## Nb6GeSb (space group P-4m2, #115), (2,2) superlattice
HSE06 results
volume: 17.5 Å³ per atom

## ordered InBr0.5Cl0.5 (space group Pmmm, #47), (3,3) superlattice
PBEsol results
volume: 32.6 Å³ per atom

## GdInAl2 (space group P4/mmm, #123)
PBEsol results
volume: 20.7 Å³ per atom

## CsSbTe2 (space group R3m, #160)
PBEsol results
volume: 38.2 Å³ per atom

## Al2SeSBrCl (space group Pm, #6), (2,2) superlattice
rev-vdW-DF2 results
volume: 25.4 Å³ per atom

## Y2Ni2Cu2ZnCd (space group Pm), 1 + 1 superlattice
r2SCAN results
volume: 17.6 Å³ per atom

## CdSiO3 (cadmium metasilicate) (space group Pm-3m, #221)
HSE06 results
volume: 9.1 Å³ per atom
experiment: CdSiO3 (P21/c): volume = 12.62 Å³/atom (293 K, diffraction)

## ordered Cr2FeAl0.5Ga0.5 (space group Pmmm, #47), (1,1) superlattice
SevenNet-0 (machine-learned potential) results
volume: 11.7 Å³ per atom